tetragonal AsMnSr (P4/nmm, tetragonal)
functional: LDA
remark: not the ground state; doubtful: it includes the strain energy of another functional's geometry
formation energy per atom: -0.51 eV/atom

orthorhombic ordered Mg0.5Zn0.5S (Pna2_1, orthorhombic), (001) biaxial strain, ε = +0.5%
functional: GGA-PBEsol
static dielectric constant κ: 7.9

rhombohedral Ba2LaO6Ru (R-3, rhombohedral), (0001) biaxial strain, ε = +0.75%
functional: GGA-PBEsol
remark: not the ground state
cell volume per atom: 15.4 Å³/atom
experiment: unstrained Ba2LaO6Ru (P-1): volume = 15.59 Å³/atom (diffraction)

MnRuPtAl (F-43m)
functional: HSE
remark: without LO-TO splitting
highest-frequency Γ mode without LO–TO splitting: 294 cm⁻¹